compound & space group & case & functional & remark & result & expt. \\
\hline
triclinic Sc$_4$Al$_3$InO$_{12}$ & P$\bar{1}$ & - & PBEsol & - & total (electronic + ionic) dielectric constant 24.4 & - \\
hexagonal LiVTe$_2$ & P6$_3$/mmc & ε$_{biax}$ = +2% in the (0001) plane, all other strains zero & PBEsol & - & strain energy E$_s$ 6.891 meV per atom; avg. in-plane stress (+ = tension) 2.642 GPa & - \\
cubic MgCuPdZn & F$\bar{4}$3m & - & PBEsol & - & average volume per atom 14.1 Å^3/atom & - \\
orthorhombic Mg$_4$Sc$_4$ZnCu & Cmmm & - & PET-MAD-S 1.6 (machine-learned potential) & - & bulk modulus B$_0$ 51 GPa & - \\
monoclinic Ca$_3$AlGa$_2$Si$_2$NbO$_{14}$ & C2 & - & r2SCAN+D3(BJ) & doubtful & hole effective mass (harmonic mean over directions) 3.518 m_e & - \\
tetragonal ZnNiP & P4/nmm & - & OFR2 & - & average volume per atom 12.9 Å^3/atom & - \\
CsCl-type RhIn & - & - & SCAN & - & average volume per atom 16.4 Å^3/atom & volume 16.32 Å³/atom (diffraction) \\
tetragonal Al$_2$Te$_3$ & I4$_1$md & - & LDA & - & calculated energy gap 1.55 eV & Al2Te3 (phase not stated): band gap 2.5 eV \\
monoclinic SrBa$_2$PbTeSe$_3$ & Pm & - & PBEsol & - & total (electronic + ionic) dielectric constant 24.7 & - \\
tetragonal TaZnGe$_2$ & P4/mmm & - & r2SCAN+rVV10 & - & DOS within ~0.2 eV of E$_F$ 0.417 states/eV per atom; average electron speed at the Fermi level 8.200 10⁵ m/s & - \\
TaAu & P4/nmm & -1.2% uniaxial strain along [100] & PET-OMAD-S (machine-learned potential) & - & strain energy E$_s$ 1.717 meV per atom; uniaxial tensile stress (negative in compression) -2.683 GPa & - \\
cubic MgZn$_3$Se$_4$ & P$\bar{4}$3m & - & HSE06 & - & calculated energy gap 2.65 eV & - \\